Simulation summary

crystal & space group & method & remark & result & experiment \\
\hline
YCu₄Ag intermetallic & F4̄3m & r2SCAN meta-GGA & - & mass density 8.41 g/cc; decomposition energy (negative if stable) -31 meV/atom; cohesive energy 3.98 eV/atom; D(E_F) 0.59 per eV per atom & - \\
NaCrSe2 & R-3m & r2SCAN+rVV10 & the magnetic order is undecided & net magnetic moment μ 0.8 μ_B/atom & saturation moment per atom 0.75 μB (single crystal, in a saturating field, 2 K, SQUID magnetometry) \\
Ag8Cd4ZrSi3S16 & I-4m2 & r2SCANh & - & mean atomic volume 23 Å3/atom & - \\
YAlSe3 & P21/c & G₀W₀@r2SCAN & - & theoretical E_g,dir − E_g (G0W0, no excitonic effects) 0.07 eV & - \\